Simulation summary

Formula & Space group & Case & measured & Method & Remark & Result \\
\hline
ZrSn2 & Fddd & (131) surface & - & DFT-r2SCAN & - & specific surface energy 1.09 J/m2 \\
sulvanite-type Cu3TaSe4 & P-43m & - & band gap = 2.43 eV (powder, optical absorption) & DFT-HSE06 & - & calculated energy band gap 2.47 eV \\
Ba$_{2}$HfTiO$_{6}$ & P4mm, tetragonal & - & - & DFT-r2SCAN & - & high-frequency dielectric constant ε$_{∞}$ (r2SCAN) 4.77 \\
(110)-oriented FeCo surface & Fd$\bar{3}$m, cubic & slab: large & - & RPBE & - & H adsorption energy (RPBE) -0.45 eV; N adsorption energy (RPBE) -0.52 eV; RPBE adsorption energy difference E$_{ads}$(H) − E$_{ads}$(N) 0.06 eV \\
(10$\bar{1}$4)-oriented HfTiC$_{2}$ surface & R$\bar{3}$m, rhombohedral & - & - & RPA, on RPBE's structures & - & CO adsorption energy (RPA) -0.89 eV \\
Ba$_{6}$PtTi$_{5}$O$_{18}$ & P3m1, trigonal & - & - & DFT-HSE06 & - & calculated minimum direct band gap 3.79 eV; ρ$_{calc}$ 6.46 g/cm3; energy relative to competing phases -6 meV atom⁻¹ \\
Y$_{2}$Cu$_{3}$Si & Pmm2, orthorhombic & - & - & RPBE & −0.55 eV on another face & H adsorption energy (RPBE) -0.76 eV \\
Mg2SeS & I-42d & - & - & DFT-r2SCAN & - & net magnetic moment μ 0.00 Bohr magnetons per atom \\
Ni7Ga3 & C2/m & - & - & DFT-r2SCAN & - & ρ$_{calc}$ 9.16 g/cm3; energy relative to competing phases 12 meV atom⁻¹; cohesive energy per atom 4.41 eV per atom; total DOS at the Fermi energy 0.49 per eV per atom \\
(311)-oriented PoO$_{2}$ surface & Fm$\bar{3}$m, cubic & - & - & DFT-r2SCAN & - & specific surface energy 0.55 J/m2 \\
black dioptase (CuSiO3) & R-3 & - & - & DFT-r2SCAN & - & heat of formation -2.07 eV per atom \\
Ag2HgSe2SnTe2 & C2 & - & - & the study of doping limits (r²SCAN+rVV10, against HSE06's band edges) & - & E$_{CBM}$ − E$_{pin}$ for n-type doping -0.15 eV; p-type doping limit above the VBM 0.23 eV; minimum of the electron and hole doping limits -0.15 eV \\